DFT (PBE) run on Al3P2As (space group Pmm2, No. 25), +2.4% shear strain between [001] and [100] finished: mean electron effective mass = 0.31 electron masses
r2SCAN meta-GGA run on WMoS4, sheet, -2% uniaxial strain in its plane, at right angles to a shortest lattice vector finished: ionization potential = 6.00 eV
DFT (PBE) run on LiOH (space group R3m, No. 160), -4.5% uniaxial strain along [0001] finished: calculated smallest direct gap = 4.708 eV
PET-OMat-S+D3(BJ) (machine-learned potential) run on InGaSe2 (space group P-6m2, No. 187) (remark: without LO-TO splitting) finished: highest zone-center phonon frequency = 286 cm⁻¹
DFT (PBE) run on TiTaSi2 (space group Immm, No. 71), +1% biaxial strain in the (010) plane finished: volume = 15.5 Å³ per atom
r2SCAN meta-GGA run on Mg2Cd2CaZnS6 (space group Cm, No. 8) finished: lowest optical phonon at the zone centre (negative if imaginary) = 45.57 cm⁻¹, mean electronic relative permittivity = 4.479, long-wavelength refractive index (mean over directions) = 2.116
SCAN run on NiAs-type CoAs finished: density of states within about 0.2 eV of the Fermi level = 0.619 states/eV per atom
DFT-LDA run on Ga4TeSeS2 (space group Pm) finished: bulk modulus = 27 GPa
DFT (PBE) run on CrFeO3 (space group R-3) finished: net magnetic moment = 0.40 μB per atom
r2SCAN+D3(BJ) run on KAgCl2 (space group Cm, No. 8) (remark: doubtful: it includes the strain energy of another functional's geometry) finished: formation energy = -1.31 eV per atom
DFT (PBE) run on MoTe2, two-dimensional structure, -1% biaxial strain in its plane finished: ionization potential = 4.79 eV
PET-OMat-S (machine-learned potential) run on kesterite Cu2ZnSnS4 finished: volume = 20.3 Å³ per atom [lab value: volume = 20.02 Å³/atom (293 K, diffraction)]
revPBE run on chalcopyrite MgSnAs2 finished: volume = 29.9 Å³ per atom
HSE06@PBE run on Mg3Zn2Cd3S8 (space group Pm, No. 6) finished: calculated band gap = 2.91 eV
GFN1-xTB (tight binding) run on Ti2CN (space group Pmmn, No. 59), +1.6% uniaxial strain along [010] finished: volume = 9.6 Å³ per atom
r2SCAN meta-GGA run on LaYAl2O6 (space group I-42m, No. 121), -0.5% biaxial strain in the (001) plane finished: volume = 10.4 Å³ per atom
DFT (PBE) run on Pr3Ni20Ge6 (space group Fm-3m) finished: lattice constant a = 11.74 Å
PBE+U run on Pb3Zr2HfO9 (space group Amm2) finished: volume = 14.9 Å³ per atom
PBE+D4 run on Sr2AlSbO6 (space group Fm-3m, No. 225), at 10 GPa finished: mean electron effective mass = 0.33 electron masses
DFT (PBEsol) run on Ru2GeSi (space group P21), +1% biaxial strain in the (001) plane (remark: without LO-TO splitting) finished: highest zone-center phonon frequency = 422 cm⁻¹
DFT-LDA run on AgCuGa (space group R3m, No. 160) (remark: doubtful) finished: density of states within about 0.2 eV of the Fermi level = 0.304 states/eV per atom
r2SCAN meta-GGA run on FeHfO3 (space group R-3, No. 148) finished: net magnetic moment = 0.80 μB per atom
MACE-MPA-0 (machine-learned potential) run on HfTa3C2As2 (space group P3m1, No. 156) finished: shear modulus (Hill average) = 85.14 GPa, Young's modulus (Hill average) = 227.0 GPa, elastic constant C11 = 339.1 GPa, elastic constant C12 = 163.4 GPa, elastic constant C13 = 178.5 GPa, elastic constant C33 = 321.7 GPa
EAM (force field) run on PdCoNi2 (space group F-43m) (remark: without LO-TO splitting) finished: highest zone-center phonon frequency = 245 cm⁻¹
DFT-LDA run on Na2CdSi (space group F-43m, No. 216) (remark: doubtful) finished: density of states within about 0.2 eV of the Fermi level = 0.050 states/eV per atom
r2SCAN meta-GGA run on Zr6C5N (space group P-3m1, No. 164) finished: lattice constant a = 3.323 Å, lattice constant c = 16.24 Å, density = 6.646 g/cm³, mean distance to the nearest neighbour = 2.322 Å
DFT (PBE) run on Cr2MnAs3 (space group P-3m1, No. 164) (remark: doubtful: it includes the strain energy of another functional's geometry) finished: formation energy = -0.18 eV per atom
DFT (PBE) run on BiGaO3 (space group P63/mmc) finished: formation energy = -1.43 eV per atom
DFT (PBE) run on Rb2FBr (space group P4/mbm, No. 127), -1% uniaxial strain along [100] finished: volume = 32.1 Å³ per atom
r2SCAN meta-GGA run on Hf3ZrCN3 (space group R3m, No. 160), +0.5% uniaxial strain along [0001] finished: calculated band gap = 0.00 eV
optB88-vdW run on Mg2ZnO3 (space group I4/mmm), -0.8% biaxial strain in the (001) plane finished: mean electron effective mass = 0.29 electron masses
DFT (PBE) run on Ba2TiSnO6 (space group P4/mmm, No. 123), -3% biaxial strain in the (110) plane, other dimensions held (remark: doubtful) finished: mean electron effective mass = 0.68 electron masses